{"compound": "AlPbO3", "space_group": "P-31m", "method": "DFT-PBEsol", "lowest optical phonon at the zone centre (negative if imaginary) [cm⁻¹]": 74.25}
{"compound": "ordered WS0.25Te1.75", "space_group": "P3m1", "method": "r²SCAN+rVV10", "volume [Å³ per atom]": 24.6}
{"compound": "MnZn3O4", "space_group": "P-43m", "method": "hybrid DFT (HSE06)", "magnetic moment [μB per atom]": 0.62}
{"compound": "VWRh6", "space_group": "P4/mmm", "method": "DFT-PBEsol", "bulk modulus [GPa]": 303}
{"compound": "Nb3W5", "space_group": "Im-3m", "system": "lattice parameters set to V3W5 values", "method": "DFT (r2SCAN)", "density of states within about 0.2 eV of the Fermi level [states/eV per atom]": 0.404}
{"compound": "ordered Ba1.5Sr0.5Pd2Ag", "space_group": "C2", "method": "GAM", "formation energy [eV per atom]": -0.32}
{"compound": "Ta4ZrVN6", "space_group": "P-6", "system": "lattice parameters set to Ta4NbVN6 values", "method": "DFT-PBEsol", "density of states within about 0.4 eV of the Fermi level [states/eV per atom]": 0.163}
{"compound": "CoPdO2", "space_group": "R-3m", "system": "lattice parameters set to RhPdO2 values", "method": "HISS+SOC", "computed band gap [eV]": 0.00, "experiment": "unstrained CoPdO2 (delafossite, R-3m): band gap 0 eV (metallic, no gap)"}